Compound & Space group & Case & observed & Functional & Remark & Result \\
\hline
In$_{3}$GaP$_{2}$As$_{2}$ & No. 115 & neutral Ga antisite on the As site (GaAs) (site 3 of 3), vs. pure elements, 32 atoms/cell & - & DFT-PBEsol & - & formation energy E$_{f}$ 1.75 eV \\
VNi$_{4}$Ga & No. 2 & - & - & DFT-r2SCAN & - & atomic volume 11.2 Å³ per atom \\
Zn$_{7}$S$_{4}$Se$_{3}$ & No. 160 & - & - & PET-OMat-S (machine-learned potential) & - & elastic stiffness coefficient c$_{44}$ 26.28 GPa; Poisson's ratio (Hill) 0.289 \\
CuMn2Se4 & I41/amd & - & - & DFT-r2SCAN & - & a-axis lattice constant 7.392 angstrom; cell parameter along the c axis 10.46 angstrom \\
In$_{2}$GaAl$_{5}$N$_{8}$ & No. 8 & neutral N-site vacancy (VN) (site 8 of 8), vs. pure elements, 32 atoms/cell & - & DFT-HSE06 & doubtful: it includes the strain energy of another functional's geometry & formation energy E$_{f}$ 4.85 eV \\
Rb$_{2}$SeF$_{4}$Br$_{2}$ & No. 139 & substitutional Cs impurity at the Rb site (CsRb), on 1 of 8 sublattice sites & - & SevenNet-0+D3(BJ) (machine-learned potential) & - & substitution energy E$_{sub}$ 0.04 eV \\
Ca$_{2}$PbI$_{6}$ & No. 166 & - & - & r2SCAN+D3(BJ) & - & calculated widest gap in the density of states around E$_{F}$ 2.974 eV; calculated energy of the lowest unoccupied state relative to the highest occupied state 2.974 eV \\
SmRh & No. 221 & - & - & BEEF-vdW & - & average DOS within approximately ±0.2 eV of the Fermi level 5.497 states/eV per atom; average Fermi velocity 0.914 10⁵ m/s; spin polarisation near the Fermi level 90.27 %; largest single-site spin moment (m$_{max}$) 5.430 Bohr magnetons \\
WAl$_{12}$ & No. 204 & substitutional Cd impurity at the W site (CdW), on 1 of 4 sublattice sites & - & DFT-r2SCAN & - & a-axis lattice constant 7.567 angstrom; average distance from the impurity site to the 12 nearest atoms 2.854 angstrom; atomic volume change ΔΩ/Ω$_{0}$ 1.120 % \\
TiNbGe$_{2}$Si$_{2}$ & No. 5 & - & - & MACE-MPA-0 (machine-learned potential) & - & VRH shear modulus G 111.5 GPa; aggregate Young's modulus Y (VRH) 275.3 GPa; Poisson's ratio (Hill) 0.234; longitudinal sound speed in the polycrystalline material 7.212 km/s; transverse sound velocity v$_{t}$ of the polycrystalline aggregate 4.249 km/s; elastic-constant Debye temperature T$_{D}$ 564.3 K \\
Sr$_{2}$SbBr (101) surface & No. 141 & 17.5-Å-thick slab & - & DFT-HSE06 & - & mean nearest-neighbour distance 3.200 angstrom; slab thickness between the outermost nuclei 16.01 angstrom; closest atom–atom distance 3.080 angstrom \\
Ga$_{2}$S$_{2}$Te & No. 109 & - & - & WC & - & atomic volume 25.4 Å³ per atom \\
SrMgPt$_{2}$Sn (100) surface & No. 119 & 6.5-Å-thick slab & - & DFT-PBEsol & - & average DOS within approximately ±0.2 eV of the Fermi level 0.515 states/eV per atom \\
TaV$_{2}$Fe$_{3}$ & No. 123 & - & - & AM05 & - & average DOS within approximately ±0.4 eV of the Fermi level 1.081 states/eV per atom \\
ZrIn$_{7}$S$_{8}$ & No. 1 & mid pair & - & DFT-PBEsol & doubtful: the reference from which the result counts may be unsound & pair binding energy (negative = bound) -0.346 eV \\
SrIrCoO$_{6}$ (11$\bar{2}$0) surface & No. 149 & 10.1-Å-thick slab & - & DFT-HSE06 & doubtful: it includes the strain energy of another functional's geometry & surface energy σ 0.49 J/m2 \\
Ga$_{3}$AlSe$_{3}$S & No. 186 & substitutional Ge impurity at the Al site (GeAl), on 1 of 6 sublattice sites & - & PBEsol+D3 & - & calculated widest gap in the density of states around E$_{F}$ 0.597 eV; calculated energy of the lowest unoccupied state relative to the highest occupied state 0.000 eV \\
scheelite-type ScVO$_{4}$ & - & substitutional Cr impurity at the vanadium site (Cr$_{\mathrm{V}}$), on 1 of 4 sublattice sites & undoped ScVO4 (I41/amd): optical gap 3.49 eV (77 K, lowest band of the luminescence excitation spectrum) & DFT-HSE06 & doubtful & calculated widest gap in the density of states around E$_{F}$ 2.473 eV \\
TiCoSn & P63/mmc & - & - & DFT-HSE06 & doubtful: it includes the strain energy of another functional's geometry & formation energy -0.12 eV atom⁻¹ \\
GaAlSeS & No. 164 & - & - & rVV10 & - & direction-averaged hole mass m$_{h}$ (harmonic mean) 0.354 m_0; VRH shear modulus G 18.30 GPa; aggregate Young's modulus Y (VRH) 46.36 GPa; elastic stiffness coefficient c$_{11}$ 96.14 GPa; elastic stiffness coefficient c$_{12}$ 26.27 GPa \\
hexagonal WSi$_{2}$ & No. 180 & - & WSi2 (hexagonal, P6222): band gap 0.4 eV (film, thermal gap from intrinsic region above 800 K, metastable phase, sheet resistivity vs temperature) & HISS & - & calculated widest gap in the density of states around E$_{F}$ 0.520 eV; calculated energy of the lowest unoccupied state relative to the highest occupied state 0.520 eV \\
NiCu$_{3}$ (11$\bar{2}$0) surface & No. 187 & 7.5-Å-thick slab & - & DFT (LDA) & - & magnetization M 0.08 Bohr magnetons per atom \\
SrMg2Pt & R3m & (11-20) surface, 6.9 Å film & - & vdW-DF3-opt1 & - & average DOS within approximately ±0.2 eV of the Fermi level 0.512 states/eV per atom \\
HfTi$_{2}$Ga$_{2}$ (100) surface & No. 127 & 10.8-Å-thick slab & - & SG4 & doubtful: it includes the strain energy of another functional's geometry & surface energy σ 2.32 J/m2 \\
Mn5FePt2Ni8 & P-1 & - & - & PBEsol+DMFT & - & highest long-lived on-site d-electron moment in the paramagnetic (PM) phase 3.452 Bohr magnetons; maximum short-time (τ = 0) d-shell moment 3.629 Bohr magnetons \\
Y8CTe3S3 & R-3m & - & - & optPBE-vdW & - & average DOS within approximately ±0.4 eV of the Fermi level 0.461 states/eV per atom \\
Sc2CSe & R3m & (11-20) surface, 5.6 Å film & - & optB86b-vdW & - & ionization potential 3.86 eV \\
Ca$_{2}$SnSe$_{4}$ & No. 55 & substitutional Sb impurity at the Se site (SbSe) (next to 4 Ca and 1 Sn), on 1 of 16 sublattice sites & - & DFT-r2SCAN & - & a-axis lattice constant 7.795 angstrom; b-axis length 11.59 angstrom; cell parameter along the c axis 4.215 angstrom; average distance from the impurity site to the 5 nearest atoms 2.979 angstrom; atomic volume change ΔΩ/Ω$_{0}$ 3.491 % \\
CsRbNa$_{4}$Ag$_{6}$P$_{4}$ & No. 10 & - & - & DFT-PBEsol & - & formation energy -0.29 eV atom⁻¹ \\
TaMo (100) surface & No. 12 & 15.9-Å-thick slab & - & r2SCAN+SOC & doubtful: it includes the strain energy of another functional's geometry & surface energy σ 3.12 J/m2 \\
Mn$_{3}$Fe$_{2}$Co (010) surface & No. 35 & 7.9-Å-thick slab & - & DFT-r2SCAN & - & surface energy σ 1.70 J/m2 \\
HfZr$_{5}$C$_{4}$N$_{2}$ & No. 12 & - & - & SevenNet-l3i5 (machine-learned potential) & - & atomic volume 12.8 Å³ per atom \\